Crystal, Space group, System, Method, Remark, Result, measured
cobalt germanide (CoGe2), P-3m1, -, GGA-PBE, -, net spin moment 0.1 μB per atom, -
cubic AlLaO3, Pm-3m, +1.12% shear strain between [001] and [110], GGA-PBE, -, total energy per atom referenced to zero strain 0.630 meV per atom; τ 1.689 GPa, -
GaAlSb2, P3m1, -, GGA-PBEsol, -, bulk modulus 53 GPa, -
tin bismuth indium telluride (SnBiInTe4), -, ultrathin sheet, GGA-PBE, doubtful, IP 4.8 eV, -
GeS, -, "ultrathin sheet, on the lattice of GeSe", GGA-PBEsol, -, IP 5.3 eV, -
scandium gallium zinc oxide (ScGaZnO4), R3m, -, GGA-PBEsol, without LO-TO splitting, highest optical phonon frequency at Γ 647 cm^-1, -
indium aluminum antimonide (In3Al2Sb5), I-4m2, -, GGA-PBEsol, doubtful: the gap is so narrow that the bands may be inverted, CBM effective mass 0.02 m₀, -
Ir-Co-Ni-Al compound IrCo2NiAl4, P4/mmm, -, r²SCAN, -, net spin moment 0.1 μB per atom, -
Al2PAs, Cm, +0.8% biaxial strain in the (001) plane, GFN1-xTB (tight binding), -, total energy per atom referenced to zero strain 1.197 meV per atom; average in-plane stress (tensile positive) 1.097 GPa, -
cobalt gold oxide (Co3Au3O8), R32, -, AM05, doubtful: it includes the strain energy of another functional's geometry, formation energy -0.3 eV/atom, -
AlIn3Sb3As, Pm, +1.2% uniaxial strain along [010], PBE+D3(BJ), -, computed bandgap 0.0 eV, -
Li2SbNbO6, P4/mmm, -, SCAN, doubtful: it includes the strain energy of another functional's geometry, formation energy -2.2 eV/atom, -
titanium oxide (TiO2), P42/nmc, -, GW (G0W0 from PBE), -, computed bandgap 3.9 eV, TiO2 (phase not stated): band gap = 3.0 eV (bulk)
Cu, Fm-3m, -3% biaxial strain in the (110) plane, GGA-PBE, -, theoretical density 9.044 g/cm^3; average nearest-neighbour interatomic distance 2.491 Å; minimum first-shell coordination distance d_min of Cu 2.491 Å; distance from Cu to its farthest first-shell neighbor 2.659 Å; strain perpendicular to the (110) plane 3.542 %, "unstrained Cu (native copper, Fm-3m): density = 8.95 g/cm³"
InAlO3, R-3c, -, GGA-PBE, -, minimum optical phonon frequency ω_min at the Γ point (imaginary modes negative) -135.7 cm^-1, -
barium silver oxide (BaAg2O2), I41/amd, +1% biaxial strain in the (110) plane, HSE06@PBE, -, computed minimum direct band gap 3.014 eV, -
sodium indium selenide (NaInSe2), R-3m, -, GLLB-SC, -, computed minimum direct band gap 2.519 eV, -
bismuth aluminum nitride (Bi2AlN3), P-3m1, at 3 GPa, DFT-LDA, -, density of states within about 0.2 eV of the Fermi energy 0.170 states/eV per atom, -
rubidium selenide (Rb2Se3), Cmc21, -, PET-OMat-S (machine-learned potential), -, cell volume per atom 36 Å³/atom, volume = 34.02 Å³/atom (diffraction)
SnGe2Si3N8, Pm, +1% uniaxial strain along [010], GGA-PBE, -, total energy per atom referenced to zero strain 1.311 meV per atom; uniaxial tensile stress (negative in compression) 3.582 GPa, -
GaGeSbS4, I-4m2, -, DFT-LDA, -, theoretical density 4.676 g/cm^3; average nearest-neighbour interatomic distance 2.526 Å; a-axis lattice constant 5.242 Å; unit-cell parameter c 10.14 Å; mean radius of the first coordination shell around the sulfur site 2.601 Å, -
Al8As7Sb, Pm, -, vdW-DF-C09, doubtful, CBM effective mass 0.20 m₀, -
yttrium scandium gallium nitride (YSc3Ga2N6), P3m1, -, GGA-PBEsol, -, formation energy -1.3 eV/atom, -
Si6Ge5Sn, Cm, -, PET-OMAD-S (machine-learned potential), without LO-TO splitting, highest optical phonon frequency at Γ 481 cm^-1, -